Calculated properties

When Sc2MnGeTe5 in P3m1 is calculated with LDA (remark: doubtful: it includes the strain energy of another functional's geometry), the formation energy is -0.58 eV/atom.
We ran PBEsol on CdGaGeH in P3m1 (remark: doubtful: it includes the strain energy of another functional's geometry) and found that its formation energy is 0.25 eV/atom.
We ran PET-OMAD-S (machine-learned potential) on WP2 in Cmc21 and found that its formation energy is -0.46 eV/atom.
When VHf2TaO8 in Cmm2 is calculated with r2SCAN, the formation energy is -3.41 eV/atom.
We ran r2SCAN on Mg2GeZnO4 in P4/mmm and found that its formation energy is -1.93 eV/atom.
When AlSb in P6_3/mmc is calculated with SevenNet-0 (machine-learned potential), the formation energy is 0.01 eV/atom. Experimentally, AlSb (F-43m) has a formation enthalpy of -50.4 kJ/mol (298 K).
When MgPb3O4 in I4mm is calculated with rev-vdW-DF2, the formation energy is -1.52 eV/atom.
We ran r2SCAN on HfNbO4 in P2_1/m (remark: doubtful: it includes the strain energy of another functional's geometry) and found that its formation energy is -3.27 eV/atom.
When Cr3CoPdNi in P4mm is calculated with PET-OMat-S (machine-learned potential), the formation energy is 0.23 eV/atom.
We ran PBE on ordered Hf0.75Zr0.25O2 in Pmm2 (remark: doubtful: it includes the strain energy of another functional's geometry) and found that its formation energy is -3.49 eV/atom.
When Sr2ScTaO6 in P4/mmm is calculated with SevenNet-0 (machine-learned potential), the formation energy is -3.19 eV/atom.
We ran PBE on Fe3AsO7 in R3m and found that its formation energy is -1.12 eV/atom.
We ran PET-OMat-S (machine-learned potential) on BaZn2P2 in P-3m1 and found that its formation energy is -0.65 eV/atom.
When Sn2HfTiO6 in I4mm is calculated with PBE (remark: doubtful: it includes the strain energy of another functional's geometry), the formation energy is -2.37 eV/atom.
We ran PBE on Mo3Fe3C in Fd-3m and found that its formation energy is -0.06 eV/atom.
When tetragonal GeO2 (initial structure: rutile) is calculated with PBE+D3(BJ), the formation energy is -1.70 eV/atom. In experiments on it, the formation enthalpy is -580.1 kJ/mol (298.15 K).
We ran PBE on BaSrHfNbO6 in F-43m and found that its formation energy is -3.10 eV/atom.
When ScAlBN3 in P3m1 is calculated with MACE-MPA-0 (machine-learned potential), the formation energy is -1.00 eV/atom.
We ran PBE on ordered Si0.5Ge0.5 in P6_3/mmc and found that its formation energy is 0.35 eV/atom.
When CdTiSb2 in R3m is calculated with SevenNet-0 (machine-learned potential) (remark: doubtful: it relaxed to a cell whose proportions differ from the given one's by over 8%), the formation energy is 0.06 eV/atom.
When NbW3C2N2 in Pmm2 is calculated with r2SCAN, the formation energy is -0.49 eV/atom.
When ordered InCl0.25Br0.75 in Cmmm is calculated with PET-MAD-S 1.6 (machine-learned potential), the formation energy is -0.84 eV/atom.
We ran PBE+D3(BJ) on ordered In0.25Ga0.75Se in P3m1 and found that its formation energy is -0.52 eV/atom.
We ran PBEsol on MoP in P6_3/mmc (optimized from the NiAs prototype) and found that its formation energy is -0.71 eV/atom.